DFT results

Formula	Symmetry	System	experiment	Functional	Mean atomic volume [Å^3/atom]
Co2WSi3	P-4m2	-	-	SCAN+rVV10	13.2
Zr2Ti2Ag	Cmmm	-	-	EAM (force field)	19.8
H3PO4	Cm	at 4 GPa	H3PO4 (P212121) at ambient pressure: volume = 8.80 Å³/atom (293 K, diffraction)	HSE06+D3	8.1
C22H12S2	P21	at 4 GPa	C22H12S2 (P21) at ambient pressure: volume = 10.66 Å³/atom (293 K, diffraction)	SevenNet-0+D3(BJ) (machine-learned potential)	8.4
Pt9LiAg2	P-3m1	+1.6% biaxial strain in the (0001) plane	-	r²SCAN	15.5
CaMgAl4	F-43m	-	-	r²SCAN	19.9
LuBiO2	R-3m	-	-	GGA-PBEsol	17.3
CdMgSe2	Cmc21	-	-	GGA-PBEsol	25.3
VTaNbN3	P3m1	-	-	r²SCAN	10.1
HfTiZr2Ta4Ge4	P4mm	-2% uniaxial strain along [100]	-	PET-MAD-S 1.6 (machine-learned potential)	18.2
C6Br4O6Ru2	C2/m	-	-	r2SCAN+D3(BJ)-ATM	19.5
CaV4O10	Pmm2	spins ferromagnetic	-	GGA-PBEsol	12.8